Cs2RbTlCl4 (I4/mmm), +2% uniaxial strain along [001]
functional: PET-OMAD-S (machine-learned potential)
volume: 37.8 Å³/atom

Ca₃Ag₂Zn (P2/m)
functional: HSE06 hybrid DFT
volume: 26.1 Å³/atom

Ta₂Pb (I4/mmm)
functional: DFT-LDA
volume: 19.2 Å³/atom

GaAl₄As₃N₂ (R3m)
functional: PET-OMAD-S (machine-learned potential)
volume: 17.6 Å³/atom

ScAlN2 (P4/mmm), +2.4% biaxial strain in the (001) plane
functional: SCAN
volume: 10.3 Å³/atom

Nb₃Ag₂ (Fmmm)
functional: r²SCAN+D3(BJ)-ATM
volume: 17.5 Å³/atom

RuRhP (F-43m)
functional: optB88-vdW
volume: 14.5 Å³/atom

Cs₂MgI₃Cl (Immm)
functional: PBEsol+D3(BJ)
volume: 37.9 Å³/atom

ordered TlGaSe₁.₅Te₀.₅ (R3m)
functional: DFT-LDA
volume: 27.9 Å³/atom

ordered Cs₀.₅Na₀.₅S (Imm2)
functional: rMS-RPBEl
volume: 43.0 Å³/atom

ordered Ge₀.₆Si₀.₄ (R-3m)
functional: GFN1-xTB (tight binding)
volume: 23.3 Å³/atom

Au2Al (Cmmm)
functional: r2SCAN meta-GGA
volume: 16.5 Å³/atom

GaAlBP₃ (Imm2)
functional: MACE-MPA-0 (machine-learned potential)
volume: 17.5 Å³/atom

AlBAs₂ (P-4m2), -1% (100) biaxial strain
functional: r2SCAN meta-GGA
volume: 17.8 Å³/atom

RuNi (R-3m)
functional: r²SCAN+rVV10
volume: 12.1 Å³/atom

B3PAsSb (P3m1), -1.6% uniaxial strain along [0001]
functional: DFT (PBEsol)
volume: 14.1 Å³/atom

CaS2 (Immm)
functional: WC
volume: 22.8 Å³/atom

ZrTiPd2Cu2In2 (P-4m2)
functional: r²SCAN+SOC
volume: 16.4 Å³/atom

BaO2 (Cmcm), -2.4% uniaxial strain along [010]
functional: GAM
volume: 21.5 Å³/atom
observed: unstrained BaO2 (I4/mmm): volume = 16.52 Å³/atom (diffraction)

BiP3O4F4 (P1)
functional: r²SCAN+D4
volume: 15.4 Å³/atom

Si₃C (Pmn2₁), -1% (100) biaxial strain
functional: r2SCAN meta-GGA
volume: 14.5 Å³/atom

ordered MgSe₀.₅Te₀.₅ (P3m1)
functional: r²SCAN+D3(BJ)
volume: 29.4 Å³/atom

Sc₅Al₂N₇ (R-3m), +1.5% (0001) biaxial strain
functional: r2SCAN meta-GGA
volume: 10.7 Å³/atom

NiCoSi₂ (P2₁)
functional: r2SCAN meta-GGA
volume: 10.8 Å³/atom